Q: What does r2SCAN give for tetragonal Y2TiNbGe2 in P-4m2 (remark: doubtful)?
A: The magnetic moment is 0.13 μ_B/atom.

Task: estimate the SevenNet-0 (machine-learned potential) result for tetragonal CaLa2InS in P4/mmm.
Answer: ΔEf -0.96 eV/atom

Task: estimate the PBEsol result for orthorhombic KPSSe2 in Immm (remark: doubtful).
Answer: reciprocal of the direction-averaged inverse hole effective mass 0.631 m_0

Q: What does PBEsol give for tetragonal K2MgSiS4 in I-42m?
A: The low-frequency dielectric constant is 7.8.

Q: What does PBEsol give for MoNb2CN2 in I4/mmm?
A: The basal-plane resistivity scaling figure of merit (ρ0λ) is 4.939 10⁻¹⁶ Ω m², the ρ × λ parallel to the c axis is 7.927 10⁻¹⁶ Ω m², the Poisson's ratio (Hill) is 0.292, the longitudinal sound velocity vl (polycrystalline) is 7.835 km s⁻¹, the S-wave velocity of the polycrystalline material is 4.248 km s⁻¹ and the Debye temperature from elastic constants is 645.4 K.

Task: estimate the rVV10 result for HfZr3S2Se4Te2 in Cm.
Answer: volume per atom 27.1 Å³ per atom

Q: What does HISS give for rhombohedral Na2SnGeCl6 in R3?
A: The C13 is 3.06 GPa, the C33 is 8.16 GPa, the C44 is 4.10 GPa, the Poisson's ratio (Hill) is 0.255, the longitudinal sound velocity vl (polycrystalline) is 2.161 km s⁻¹ and the S-wave velocity of the polycrystalline material is 1.239 km s⁻¹.

Q: What does LDA give for trigonal VTaCSe2 in P3m1 (+1.5% biaxial strain parallel to (11-20))?
A: The volume per atom is 15.7 Å³ per atom.

Q: What does TM give for Al3NPAs in P3m1 (+1% biaxial strain in the (11-20) plane, other dimensions held)?
A: The calculated band-gap energy is 0.00 eV.

Task: estimate the r2SCAN result for orthorhombic MgCd2SSe2 in Immm.
Answer: volume per atom 21.4 Å³ per atom

Task: estimate the HSE06 result for monoclinic Ba2CoIr3Cu2 in Pm.
Answer: density of states within about 0.4 eV of the Fermi energy 0.271 states/eV per atom, spin polarization near the Fermi level -21.15 %, maximum local spin moment 2.251 μ_B and mixing energy relative to BaIr2Cu and BaCo2Cu in the R3m structure -84.59 meV/atom

Q: What does PBEsol give for rhombohedral Be3Zn2SeTe4 in R3m?
A: The reciprocal of the direction-averaged inverse hole effective mass is 0.316 m_0.

Q: What does WC give for tetragonal Zr2Al in I4/mcm (+3% [100] uniaxial strain)?
A: The density of states within about 0.2 eV of the Fermi energy is 1.211 states/eV per atom.

Q: What does r2SCAN give for tetragonal MgAg2SnSe4 in P-42m?
A: The volume per atom is 27.4 Å³ per atom.

Q: What does PBEsol give for rhombohedral Cd3ZnS2Te2 in R3m?
A: The ΔEf is -0.50 eV/atom.

Q: What does HISS give for Nb10CoRh in C2/m?
A: The density of states within about 0.4 eV of the Fermi energy is 0.654 states/eV per atom.

Task: estimate the PBEsol result for trigonal LiCdSBr in P3m1.
Answer: lowest Γ-point phonon frequency excluding acoustic modes (imaginary reported as negative) 43.30 cm-1, orientationally averaged electronic relative permittivity εr,∞ 4.387, mean κ_lat (T = 300 K) 5.084 W/(m K), lattice contribution to the thermal conductivity normal to the c axis at 300 K 5.546 W/(m K), lattice thermal conductivity parallel to c (300 K) 4.162 W/(m K) and orientation-averaged phonon thermal conductivity at 300 K for isotopically pure material 5.168 W/(m K)

Q: What does PET-OMat-S (machine-learned potential) give for rhombohedral Zn2InAl3O8 in R-3m (remark: without LO-TO splitting)?
A: The maximum zone-center phonon frequency (no LO-TO splitting) is 677 cm-1.

Q: What does PBEsol give for rhombohedral YCuS2 in R-3m?
A: The volume per atom is 24.7 Å³ per atom.
Experimentally, YCuS2 (Pnma) has a volume of 21.06 Å³/atom (diffraction).

Task: estimate the r2SCAN result for orthorhombic Rb2TeS2 in Cmc21 (+1% biaxial strain parallel to (001)).
Answer: strain energy Es 0.822 meV/atom and ⟨σ∥⟩ (tension positive) 0.391 GPa

Task: estimate the r2SCAN result for monoclinic TiSiN2O in Cc.
Answer: conduction-band effective mass 6.12 m_0

Q: What does GFN1-xTB (tight binding) give for chalcopyrite Ga0.5Al0.5P?
A: The volume per atom is 21.9 Å³ per atom.

Task: estimate the rev-vdW-DF2 result for tetragonal Cu2ZnGeTe4 in I-42m.
Answer: ΔEf -0.21 eV/atom

Task: estimate the HSE06 result for orthorhombic Na2AgCl3 in Immm (-2% biaxial strain parallel to (001)).
Answer: maximum distance from Cl to its first-shell neighbors 2.827 Å and perpendicular strain ε⊥ along the (001) normal 1.970 %

Task: estimate the r2SCAN+rVV10+SOC result for HgPb3Se4 in P-43m (remark: doubtful: the cell and its end members may not have kept one structure).
Answer: mixing energy relative to HgSe and PbSe in the F-43m structure 34.73 meV/atom

Q: What does r2SCAN give for alpha-RbN3 in I4/mcm?
A: The volume per atom is 18.6 Å³ per atom.

Q: What does r2SCAN+D3(BJ) give for rhombohedral ZrSe2 in R-3m?
A: The volume per atom is 26.2 Å³ per atom.

Task: estimate the r2SCAN result for monoclinic K2PbSTe in P21/m (+1.2% [100]/[010] shear strain).
Answer: strain energy Es 0.057 meV/atom and τ_shear 0.039 GPa

Task: estimate the LDA result for orthorhombic ordered Ga0.75Al0.25Sb in Amm2 (remark: without LO-TO splitting).
Answer: maximum zone-center phonon frequency (no LO-TO splitting) 329 cm-1

Q: What does MACE-MPA-0 (machine-learned potential) give for Y2AuO2 in I4/mmm?
A: The ΔEf is -2.69 eV/atom.

Q: What does HSE06 give for gamma''-NbNi3 in I4/mmm (+1% uniaxial strain along [001]) (remark: without LO-TO splitting)?
A: The maximum zone-center phonon frequency (no LO-TO splitting) is 254 cm-1.

Q: What does LDA give for trigonal CaInSiH in P3m1 (remark: doubtful: the gap is so narrow that the bands may be inverted)?
A: The reciprocal of the direction-averaged inverse hole effective mass is 0.350 m_0.